Computed values

LDA predicts that a Ge1 Pt1 Rh1(1 1 0) slab (space group F-43m) (10.1 Å thick) has a calculated energy gap of 0.00 eV.
PBEsol gives the neutral V_Mn defect in Mn1 Se4 Ta2 (space group P-1) (28-atom host supercell) a density of states N(E) averaged over approximately E_F ± 0.4 eV of 0.425 states/eV per atom, a degree of spin polarisation around E_F of 10.93 %, a net spin magnetisation per cell of 4.297 μB and a highest spin magnetic moment among all atomic sites of 3.869 μB.
LDA predicts that a two-dimensional crystal of CuC4N2H4Cl2 has a calculated HOMO-LUMO gap of 0.328 eV.
r²SCAN predicts that the (010) surface of Pt2Cu (space group Cmcm) (11.5 Å film) has a density of states N(E) averaged over approximately E_F ± 0.2 eV of 1.339 states/eV per atom.
r²SCAN gives an As1 S3 Sc4(1 0 0) slab (space group I4/mmm) (7.8 Å thick) a specific surface energy of 0.62 J/m².
HSE12s predicts that Cd1 Cu2 S4 Si1 (space group Pmn2_1) has a calculated largest spacing between adjacent energy levels near the Fermi level of 2.576 eV and a calculated HOMO-LUMO gap of 2.576 eV. In the lab, it shows an optical gap of 2.52 eV (at an unstated temperature, by diffuse reflectance spectroscopy).
r²SCAN gives a B4 Ba1 Pt4(0 0 1) slab (space group I4/m) (3.5 Å thick) a specific surface energy of 1.08 J/m².
r²SCAN gives the Si_As defect (site 1 of 3) in Al7 As3 P4 (space group Cm) (on 1 of 6 sublattice sites) a lattice parameter a of 17.30 angstrom, a b of 3.900 angstrom, a lattice parameter c of 9.664 angstrom, a mean distance between the dopant and its 4 nearest neighbours of 2.444 angstrom and a volume change per atom of 0.221 %.
r2SCAN+D3(BJ)-ATM gives a Ca1 Ga4(1 0 0) slab (space group I4/mmm) (13.0 Å thick) a density of states N(E) averaged over approximately E_F ± 0.2 eV of 0.273 states/eV per atom.
PBEsol gives KCa2BiO5 (space group Immm) a static k value of 26.2.
WC predicts that hcp Al has a density of states N(E) averaged over approximately E_F ± 0.4 eV of 0.397 states/eV per atom.
r2SCAN+rVV10 predicts that the neutral V_O defect (3-fold site) in In6 O12 Re1 (space group R-3) (pure-element reservoirs, 38-atom supercell) (remark: doubtful: it includes the strain energy of another functional's geometry) has a formation energy of 3.77 eV.